{"compound": "SnSb2Te4", "space_group": "R-3m", "method": "TPSS", "calculated widest gap in the density of states around E_F [eV]": 0.300, "calculated ε(lowest unoccupied) − ε(highest occupied) [eV]": 0.300}
{"compound": "triclinic BaB2SiSe6", "space_group": "P1, #1", "system": "neutral point defect V_{Se} (site 4 of 6), 30-atom supercell", "method": "HSE06", "calculated widest gap in the density of states around E_F [eV]": 2.865, "calculated ε(lowest unoccupied) − ε(highest occupied) [eV]": 2.865}
{"compound": "HfSnPt2Se8", "space_group": "P2/m", "method": "HSE06", "calculated widest gap in the density of states around E_F [eV]": 0.820, "calculated ε(lowest unoccupied) − ε(highest occupied) [eV]": 0.820}
{"compound": "cubic Sr4As2Te", "space_group": "Fd-3m, #227", "method": "HSE06", "calculated widest gap in the density of states around E_F [eV]": 1.867, "calculated ε(lowest unoccupied) − ε(highest occupied) [eV]": 1.867}
{"compound": "cubic lithium niobium oxide (Li3NbO4)", "space_group": "I-43m, #217", "system": "point defect Fe_{Nb}, 1-in-4 replacement", "method": "HSE12", "calculated widest gap in the density of states around E_F [eV]": 3.520, "calculated ε(lowest unoccupied) − ε(highest occupied) [eV]": 3.520, "total magnetization of the cell [Bohr magnetons]": 3, "maximum spin magnetic moment on a single atom [Bohr magnetons]": 2.775}
{"compound": "tetragonal scandium indium nitride (Sc7InN8)", "space_group": "P4/mmm, #123", "system": "point defect Y_{Sc} (site 1 of 4), with 14.3% yttrium", "method": "r2SCANh", "calculated widest gap in the density of states around E_F [eV]": 1.078, "calculated ε(lowest unoccupied) − ε(highest occupied) [eV]": 1.078}
{"compound": "trigonal magnesium mercury zinc sulfide (Mg2HgZn5S8)", "space_group": "P3m1, #156", "method": "mBEEF", "calculated widest gap in the density of states around E_F [eV]": 1.774, "calculated ε(lowest unoccupied) − ε(highest occupied) [eV]": 1.774}
{"compound": "LaScNiS3", "space_group": "P21/m", "method": "PBE0", "calculated widest gap in the density of states around E_F [eV]": 0.470, "calculated ε(lowest unoccupied) − ε(highest occupied) [eV]": 0.470}
{"compound": "monoclinic gallium aluminum phosphide (Ga5Al3P8)", "space_group": "Cm, #8", "system": "point defect N_{P} (site 4 of 8), 1-in-16 replacement", "method": "LDA", "calculated widest gap in the density of states around E_F [eV]": 0.451, "calculated ε(lowest unoccupied) − ε(highest occupied) [eV]": 0.451}
{"compound": "orthorhombic Ge3Si", "space_group": "Pmmn, #59", "system": "point defect Sn_{Si}, with 12.5% tin", "method": "GFN1-xTB (tight binding)", "calculated widest gap in the density of states around E_F [eV]": 0.218, "calculated ε(lowest unoccupied) − ε(highest occupied) [eV]": 0.218}
{"compound": "delafossite LaCuO2", "space_group": "R-3m", "system": "Nb substituting for Cu, 1 in 8", "method": "r2SCAN", "calculated widest gap in the density of states around E_F [eV]": 0.442, "calculated ε(lowest unoccupied) − ε(highest occupied) [eV]": 0.442}
{"compound": "cubic barium zirconium titanium oxide (Ba2ZrTiO6)", "space_group": "Fm-3m, #225", "method": "r2SCAN50", "calculated widest gap in the density of states around E_F [eV]": 7.356, "calculated ε(lowest unoccupied) − ε(highest occupied) [eV]": 7.356, "experiment": "Ba2ZrTiO6 (alloy, Pm-3m): band gap = 3.3 eV (diffuse reflectance)"}
{"compound": "orthorhombic scandium copper hafnium selenide (ScCuHfSe4)", "space_group": "Imma, #74", "method": "SCAN0", "calculated widest gap in the density of states around E_F [eV]": 1.446, "calculated ε(lowest unoccupied) − ε(highest occupied) [eV]": 1.446}
{"compound": "K2MnF6", "space_group": "Fm-3m", "system": "Cs substituting for K, 1 in 8", "method": "evGW@r2SCAN", "calculated widest gap in the density of states around E_F [eV]": 9.400, "calculated ε(lowest unoccupied) − ε(highest occupied) [eV]": 9.400}
{"compound": "triclinic KZnB3O6", "space_group": "P-1, #2", "system": "point defect Bi_{Zn}, 1-in-4 replacement", "method": "HSE06", "calculated widest gap in the density of states around E_F [eV]": 2.576, "calculated ε(lowest unoccupied) − ε(highest occupied) [eV]": 2.044, "total magnetization of the cell [Bohr magnetons]": 1}
{"compound": "monoclinic lithium zinc tin sulfide (Li2ZnSnS4)", "space_group": "Pc, #7", "system": "point defect Au_{Zn}, with 12.5% gold", "method": "B1WC", "calculated widest gap in the density of states around E_F [eV]": 1.786, "calculated ε(lowest unoccupied) − ε(highest occupied) [eV]": 1.181, "total magnetization of the cell [Bohr magnetons]": 1, "maximum spin magnetic moment on a single atom [Bohr magnetons]": 0.284, "experiment": "undoped Li2ZnSnS4 (Pc): band gap = 2.87 eV (powder, diffuse reflectance)"}
{"compound": "orthorhombic Cd2GeAs4", "space_group": "Pnma, #62", "system": "point defect Ga_{Cd}, 1-in-8 replacement", "method": "PBEsol", "calculated widest gap in the density of states around E_F [eV]": 0.234, "calculated ε(lowest unoccupied) − ε(highest occupied) [eV]": 0.000}
{"compound": "hexagonal Sr7H12Br2", "space_group": "P-6, #174", "system": "point defect Cl_{Br} (15-fold site), 1-in-6 replacement", "method": "CAM-B3LYP", "calculated widest gap in the density of states around E_F [eV]": 8.153, "calculated ε(lowest unoccupied) − ε(highest occupied) [eV]": 8.153}
{"compound": "monoclinic C3Se2Cl4", "space_group": "P21/m, #11", "system": "neutral point defect Cl_{Se}, 36-atom supercell", "method": "r2SCAN+D3(BJ)", "calculated widest gap in the density of states around E_F [eV]": 1.306, "calculated ε(lowest unoccupied) − ε(highest occupied) [eV]": 0.462}
{"compound": "trigonal intermetallic SrMg5Bi4", "space_group": "P-3m1, #164", "system": "neutral point defect V_{Mg} (6-fold site), 40-atom supercell", "method": "HSE06", "calculated widest gap in the density of states around E_F [eV]": 0.527, "calculated ε(lowest unoccupied) − ε(highest occupied) [eV]": 0.000}
{"compound": "trigonal Cd2Zn6S5Te3", "space_group": "P3m1, #156", "method": "HSE12s", "calculated widest gap in the density of states around E_F [eV]": 0.637, "calculated ε(lowest unoccupied) − ε(highest occupied) [eV]": 0.637}
{"compound": "AgInSeO5", "space_group": "C2/c", "system": "neutral O vacancy (3-fold site), 32-atom cell", "method": "HSE06", "calculated widest gap in the density of states around E_F [eV]": 2.407, "calculated ε(lowest unoccupied) − ε(highest occupied) [eV]": 2.407}
{"compound": "tetragonal barium scandium oxide (BaSc2O4)", "space_group": "I41/amd, #141", "system": "point defect Lu_{Sc}, 1-in-8 replacement", "method": "HSE06", "calculated widest gap in the density of states around E_F [eV]": 4.857, "calculated ε(lowest unoccupied) − ε(highest occupied) [eV]": 4.857}
{"compound": "trigonal Mg2Al2Se3Te2", "space_group": "P-3m1, #164", "method": "HSE06+D3(BJ)", "calculated widest gap in the density of states around E_F [eV]": 2.596, "calculated ε(lowest unoccupied) − ε(highest occupied) [eV]": 2.596}
{"compound": "orthorhombic calcium zirconium oxide (Ca2ZrO4)", "space_group": "Pbam, #55", "method": "DD-PBE0", "calculated widest gap in the density of states around E_F [eV]": 6.391, "calculated ε(lowest unoccupied) − ε(highest occupied) [eV]": 6.391}
{"compound": "orthorhombic In2Al2P3As", "space_group": "Fmm2, #42", "system": "point defect Sn_{As}, 1-in-4 replacement", "method": "HISS", "calculated widest gap in the density of states around E_F [eV]": 0.625, "total magnetization of the cell [Bohr magnetons]": 1, "maximum spin magnetic moment on a single atom [Bohr magnetons]": 0.166}
{"compound": "trigonal Cd5HgS3Se3", "space_group": "P3m1, #156", "method": "HSE06", "calculated widest gap in the density of states around E_F [eV]": 1.050, "calculated ε(lowest unoccupied) − ε(highest occupied) [eV]": 1.050}
{"compound": "monoclinic lanthanum indium oxide (LaInO3)", "space_group": "P21/m, #11", "system": "neutral point defect V_{O} (site 3 of 3), 30-atom supercell", "method": "HSE06", "calculated widest gap in the density of states around E_F [eV]": 2.628, "calculated ε(lowest unoccupied) − ε(highest occupied) [eV]": 2.628}
{"compound": "monoclinic Cd4Se3Te", "space_group": "Pm, #6", "method": "evGW@r2SCAN", "calculated widest gap in the density of states around E_F [eV]": 1.169, "calculated ε(lowest unoccupied) − ε(highest occupied) [eV]": 1.169}
{"compound": "rhombohedral GeSb2Te4", "space_group": "R3m, #160", "method": "HSE06", "remark": "doubtful", "calculated widest gap in the density of states around E_F [eV]": 0.583, "calculated ε(lowest unoccupied) − ε(highest occupied) [eV]": 0.583}
{"compound": "CaMg6VO8", "space_group": "P4/mmm", "system": "neutral O vacancy (next to 5 Mg and 1 V), 32-atom cell", "method": "r2SCAN+D3(BJ)-ATM", "calculated widest gap in the density of states around E_F [eV]": 1.486, "calculated ε(lowest unoccupied) − ε(highest occupied) [eV]": 1.153}
{"compound": "Ga5AlNP5", "space_group": "Pm", "system": "neutral P-on-Ga antisite (site 4 of 5), 24-atom cell", "method": "HSE06", "calculated widest gap in the density of states around E_F [eV]": 0.470}